Computed values

Cu2HgSnSe2S2 (space group Fmm2), -1.6% biaxial strain in the (001) plane by PBEsol → V/N 22.3 Å³ per atom
Cs2InBiI6 (space group R3) by mBEEF → direction-averaged hole mass mh (harmonic mean) 0.056 mₑ
orthorhombic Ba-Ir-Au-Cd compound Ba2IrAuCd4 (space group Amm2, orthorhombic) by r2SCAN → D(E) averaged from about 0.2 eV below to about 0.2 eV above EF 0.476 states/eV per atom
tetragonal Zr-Ta-Fe compound ZrTa2Fe3 (space group P4/mmm, tetragonal), -1.2% (001) biaxial strain by PET-OMat-S (machine-learned potential) → strain energy Es 3.929 meV/atom, mean in-plane normal stress in the tension-positive convention -3.525 GPa
BaBi2HfO6 (space group R3), +2.25% shear strain between [0001] and [1-100] by LDA → calculated min. direct gap 3.036 eV
monoclinic SnCdSTe (space group Cm, monoclinic), 3 GPa by PET-OMat-S (machine-learned potential) → V/N 25.5 Å³ per atom
orthorhombic lead tin sulfide PbSnS2 (space group Amm2, orthorhombic), -1% (001) biaxial strain by LDA → strain energy Es 2.250 meV/atom, mean in-plane normal stress in the tension-positive convention -1.504 GPa
C5H4N2O3Se2 (space group P-1), at 6 GPa by rVV10 (remark: doubtful: the cell isn't fully relaxed) → calculated energy gap 1.53 eV
hexagonal Mo-Au compound MoAu5 (space group P-62m, hexagonal) by SevenNet-l3i5 (machine-learned potential) → V/N 18.0 Å³ per atom
L12 PtFe3 (space group Pm-3m, cubic) by v2-sregTM → mean Fermi velocity ⟨vF⟩ 3.057 10⁵ m/s, spin polarization near EF -71.60 %, largest atomic spin magnetic moment 2.817 μB; vs expt.: ordered moment 2.7 μB (Cu3Au type, for Fe, 4.2 K, atomically ordered)
IrN2 (space group P21/c), -0.75% biaxial strain in the (100) plane by TM → direction-averaged hole mass mh (harmonic mean) 0.406 mₑ
B2 RuTi (space group Pm-3m, cubic), ε_[111] = -1.5%, uniaxial by HSE06 → D(E) averaged from about 0.2 eV below to about 0.2 eV above EF 0.152 states/eV per atom, mean Fermi velocity ⟨vF⟩ 8.654 10⁵ m/s
monoclinic aluminum selenide Al2Se5 (space group C2/m, monoclinic), 4.5 GPa by LDA → direction-averaged hole mass mh (harmonic mean) 0.766 mₑ
rhombohedral SnSi7C3Ge5 (space group R3m, rhombohedral), +0.75% shear deformation between [1-100] and [11-20] by HSE06 → D(E) averaged from about 0.4 eV below to about 0.4 eV above EF 0.048 states/eV per atom, strain energy Es 0.199 meV/atom, shear stress σs 0.480 GPa
Mg2AlBiO6 (space group R3), +0.8% biaxial strain in the (0001) plane by r2SCAN → strain energy Es 1.245 meV/atom, mean in-plane normal stress in the tension-positive convention 2.886 GPa
orthorhombic Mg-Ag-Ga compound Mg5Ag6Ga (space group Immm, orthorhombic) by r2SCAN → V/N 17.7 Å³ per atom
monoclinic Ca2N2Br (space group C2/c, monoclinic), -0.5% (010) biaxial strain by r2SCAN → V/N 18.0 Å³ per atom
InB7P6As2 (space group P3m1) by SCAN → D(E) averaged from about 0.4 eV below to about 0.4 eV above EF 0.104 states/eV per atom
tetragonal silver nickel aluminum telluride AgNi2AlTe4 (space group I-42m, tetragonal), at the lattice parameters of AgZn2AlTe4 by MACE-MPA-0 (machine-learned potential) → G_VRH 18.10 GPa, VRH Young's modulus 45.14 GPa, elastic stiffness c11 49.43 GPa, elastic stiffness c12 22.64 GPa, elastic stiffness c13 20.32 GPa, elastic stiffness c33 43.09 GPa
rhenium molybdenum sulfide Re2MoS6, 2D slab by r2SCAN → average nearest-neighbour interatomic distance 2.389 Å, thickness d from the bottommost to the topmost atom 2.971 Å, lattice constant a 5.638 Å, average Re-site bond length (6 nearest neighbors) 2.385 Å
tetragonal W-Ni compound WNi8 (space group I4/mmm, tetragonal) by EAM (force field) → G_VRH 72.12 GPa, VRH Young's modulus 192.7 GPa, elastic stiffness c11 320.2 GPa, elastic stiffness c12 82.44 GPa, elastic stiffness c13 181.9 GPa, elastic stiffness c33 229.1 GPa
Pd3In2Sn3 (space group R-3m) by MACE-MPA-0 (machine-learned potential) → incompressibility 70 GPa
orthorhombic Ag2AsOF5 (space group Imm2, orthorhombic), -2% (001) biaxial strain by HSE06 → longest center-to-vertex distance in the F coordination polyhedron 1.801 Å, perpendicular strain ε⊥ along the (001) normal 2.175 %
calcium ferrite-type CaAl2O4 (space group Pnma), +3% biaxial strain in the (001) plane by r²SCANh → calculated energy gap 6.64 eV
D03 Fe3Ge by LDA → net magnetization 1.21 Bohr magnetons per atom; vs expt.: saturation moment per atom 1.323 μB (saturation magnetisation)
monoclinic Sr4GeSeBr2 (space group P2/m, monoclinic) by HSE06 → calculated energy gap 0.49 eV
Hg3ZnSTe3 (space group R3m) by r²SCANh → calculated energy gap 0.00 eV
rhombohedral As2SSe2 (space group R-3m, rhombohedral), ε_[11-20] = -1.2%, uniaxial by HSE06+D3 → V/N 21.8 Å³ per atom
rhombohedral MnGe3Te4 (space group R-3m, rhombohedral) by MACE-MPA-0 (machine-learned potential) → V/N 26.5 Å³ per atom
hexagonal hafnium nitride HfN (space group P6_3/mmc, hexagonal), ε_[0001] = -2.25%, uniaxial by HISS → V/N 11.3 Å³ per atom; vs expt.: unstrained HfN (Fm-3m): volume 11.53 Å³/atom (diffraction)
tetragonal Zr-Au compound Zr3Au2 (space group I4/mmm, tetragonal) by MS-B86bl → V/N 20.5 Å³ per atom
AlVO3 (space group C2/m), spins up-up-down by HSE06 → net magnetization 0.13 Bohr magnetons per atom